r2SCAN fit to orders, Monte Carlo predicts that Cu2V2O7 (space group Fdd2) (transition: Néel) has a Néel temperature from energy mapping of 34 K. In experiments on Cu2V2O7 (Fdd2), the Néel temperature is 35 K (from the magnetisation, on a polycrystal).